Q: What does r2SCAN give for Nb4AsP3 in Pmm2 (-3% biaxial strain in the (001) plane) (remark: without LO-TO splitting)?
A: The highest zone-center phonon frequency is 397 cm-1.

Task: estimate the PBEsol result for HgAg2SiSe4 in I-42m (remark: without LO-TO splitting).
Answer: highest zone-center phonon frequency 395 cm-1

Q: What does GAM give for AgAlO2 in P63/mmc (-1.5% biaxial strain in the (11-20) plane) (remark: without LO-TO splitting)?
A: The highest zone-center phonon frequency is 754 cm-1.
Measurements on unstrained AgAlO2 (3-layer polytype, R-3m) find a highest zone-centre phonon of 711 cm⁻¹ (powder, Raman).

Q: What does r2SCAN give for ordered YHf0.75Zr0.25P in C2/m (remark: without LO-TO splitting)?
A: The highest zone-center phonon frequency is 276 cm-1.